| formula | symmetry | case | functional | remark | result | experimental value |
|---|---|---|---|---|---|---|
| CsLuCdTe₃ | Cmcm | temperature: 300, bands: hse06, carriers: electrons, doping: 19 | strained cells' stresses (r2SCAN+rVV10) | - | longitudinal modulus M passed to AMSET 41 GPa | - |
| Li2SiS3 | Cmc21 | - | r2SCAN+rVV10 | - | hydrostatic charge constant (dh) 1.2 pC/N; lowest principal piezoelectric d coefficient (E ∥ polar axis) -5.0 pC/N; maximum shear-mode piezoelectric charge coefficient 9.7 pC/N; maximum thickness-shear electromechanical coupling coefficient k² 3.2 % | - |
| Li₂PdH₃ | Immm | - | r2SCAN | - | ΔEf -0.40 eV/atom | - |
| Ba₃TbHg₃Tl | P4mm | - | r2SCAN | - | crystal density 8.59 g/cm3; energy above the convex hull of competing phases 34 meV per atom; electronic density of states at the Fermi level N(EF) 0.74 per eV per atom | - |
| Na20Sr6P3 | P-3 | - | PBEsol | - | magnetization M 0.00 μ_B/atom | - |
| Sr₂InTaO₆ | I4/m | - | HSE06 | - | ΔEf -2.76 eV/atom | - |
| Sc₂BeZn | Fm3̄m | - | r2SCAN | - | electron-phonon-coupling-weighted log-average phonon energy 21.2 meV; r2SCAN London penetration depth λL in the clean limit 50 nm; intrinsic coherence length ξ0 from r²SCAN 2101 nm; twice the first moment of the Eliashberg function α²F(ω) in r2SCAN 312 meV² | - |
| PaSe | Fm-3m | no spin | r2SCAN | - | crystal density 10.89 g/cm3; cohesive energy Ec 5.75 eV/atom; electronic density of states at the Fermi level N(EF) 2.335 per eV per atom | - |
| Ag₂MnZrS₄ | Pm | - | r2SCAN+rVV10 | - | energy gain from the polar distortion 0.6 meV per atom; polarisation reversal barrier 25.2 meV per atom | - |
| Ba₃Ge₄Te | I4/mcm | temperature: 300 | Boltzmann equation in PET-MAD, on a structure that the potential relaxed and DFT didn't | - | ratio of coherences' conductivity κC to total lattice thermal conductivity at 300 K (Boltzmann equation, machine-learned force field) 22 %; proportion of heat-carrying phonon scattering due to 4-phonon interactions at 300 K (Peierls-Boltzmann equation, machine-learning force field) 20 %; κ-weighted median phonon MFP (MLIP, BTE, 300 K) 5.3 nm | - |
| GdOsH6 | P2/c | - | r2SCAN | - | absolute value of the spin polarization at EF 0.0 % | - |
| K2SnAs2S6 | P-3 | - | r2SCAN | - | low-frequency dielectric constant 10.6 | - |
| RuRhSb₂ | P2₁/c | element: Sb | PBEsol, harmonic | - | softest optical mode frequency at q = 0 in GGA-PBEsol (negative if unstable) 76 1/cm; ω_max(Γ) (PBEsol, no NAC) 248 1/cm; PBEsol-calculated frequency of the lowest-lying cell-doubling phonon (negative for an unstable mode) 57 1/cm; most negative phonon frequency (PBEsol, 0 if no imaginary modes) 0 1/cm; maximum lattice vibrational frequency at the PBEsol level 257 1/cm; ⟨ωph⟩ from PBEsol 161 1/cm | - |
| LiBiO2 | Ibam | - | r2SCAN | - | me* 0.35 m_0 | - |
| FeP3 | Pnma | - | r2SCAN | - | ΔEf -0.35 eV/atom | - |
| SrHgSeS | Cm | - | r2SCANh | - | calculated electronic band gap 2.56 eV | - |
| TiO(OH)₂ (metatitanic acid) | Imm2 | - | r2SCAN+rVV10 | - | magnetization M 0.00 μ_B/atom | - |
| Tm₂O₂Se (thulium oxyselenide) | P3̄m1 | temperature: 300, carriers: holes, doping: 19 | r2SCAN | - | deformation potential constant for holes 4.9 eV | - |
| double perovskite Ba₂CdTeO₆ | - | - | HSE06 | - | calculated Eg^dir 2.97 eV; crystal density 6.94 g/cm3; energy above the convex hull of competing phases -59 meV per atom | Ba2CdTeO6 (I4/m): band gap 3.3 eV (powder, diffuse reflectance) |
| ordered HgI₀.₅Br₀.₅ | I4mm | - | rev-vdW-DF2 | - | magnetization M 0.00 μ_B/atom | - |
| pyrochlore yttrium dititanate | Fd3̄m | - | r2SCAN with independent particles and HSE06's gap, at long wavelengths | - | independent-particle birefringence Δn in the long-wavelength limit 0.000; independent-particle refractive index in the long-wavelength limit 2.18 | refractive index 2.34 (quoted bulk value) |
| LiTm₂PS₂ | R3m | - | r2SCAN | - | crystal density 5.63 g/cm3; energy above the convex hull of competing phases 27 meV per atom | - |
| BaO (barium oxide) | R3m | - | r2SCAN | without LO-TO splitting | top zone-centre optical mode 411 1/cm | BaO (Fm-3m): highest zone-centre phonon 146 cm⁻¹ (infrared TO mode) |
| SrGa₂Br₅Cl | P2₁2₁2₁ | - | r2SCAN+rVV10 | - | ΔEf -1.46 eV/atom | - |
| Ti₆CuAl | Pm3̄ | - | r2SCAN | - | magnetization M 0.08 μ_B/atom | - |
| BiSiO₂N | P4mm | - | r2SCAN | - | cell volume per atom 11.4 Å^3/atom | - |
| Cu₃VTe₃Se | R3m | - | r2SCAN | - | low-frequency dielectric constant 10.2 | - |
| AsSeCl | P2₁/c | - | r2SCAN+D4 | - | cell volume per atom 26.7 Å^3/atom | - |
| RbTlI₄ | I4mm | - | HSE06 | - | calculated electronic band gap 2.31 eV | - |
| K₃V₅O₁₄ (potassium pentavanadate) | P31m | - | r2SCAN | - | optical permittivity ε_opt 4.10; minimum optical vibrational frequency 66 1/cm; maximum phonon frequency ω_max at Γ (with NAC) 1056 1/cm; dielectric factor 1/ε∞ − 1/ε0 in the Fröhlich coupling 0.187 | - |
| Ba2LuNbO6 | Fm-3m | - | r2SCAN | without LO-TO splitting | top zone-centre optical mode 805 1/cm | - |
| Cs2BaH4 | P42/ncm | - | r2SCAN+rVV10 | - | crystal density 3.31 g/cm3; energy above the convex hull of competing phases 80 meV per atom; cohesive energy Ec 2.25 eV/atom | - |